First-principles data

HSE06 run on SnCuF6 (P-1) finished: cell volume per atom = 14.4 Å³/atom [experimental value: volume = 13.44 Å³/atom (diffraction)]
HSE03 run on La2TaNb3Ru6 (I4mm) finished: cell volume per atom = 18.0 Å³/atom
HSE06 run on LiK2AgO2 (I4/mmm) finished: m_e* = 1.13 m_0
PET-OMat-S (machine-learned potential) run on Sn2LiAgBr6 (R3) finished: lowest optical-branch frequency at the BZ center (negative for an imaginary mode) = 29.42 1/cm
rev-vdW-DF2 run on InBiTe2 (R-3m) finished: bulk elastic modulus = 31 GPa
LDA run on ZnGeTe2 (R3m) finished: cell volume per atom = 27.3 Å³/atom
MACE-MPA-0 (machine-learned potential) run on ZnHgBe2Se4 (Cm) finished: shear modulus (VRH average) = 27.62 GPa, VRH-averaged elastic modulus E = 72.25 GPa, Poisson's ratio ν_H in the Hill approximation = 0.308, longitudinal sound velocity v_l (polycrystalline) = 4.197 km s⁻¹, S-wave velocity of the polycrystalline material = 2.211 km s⁻¹, Debye temperature from elastic constants = 262.5 K
GW (G₀W₀@r2SCAN) run on ZrS2 (R-3m) finished: calculated lowest direct band-gap energy E_dir = 2.675 eV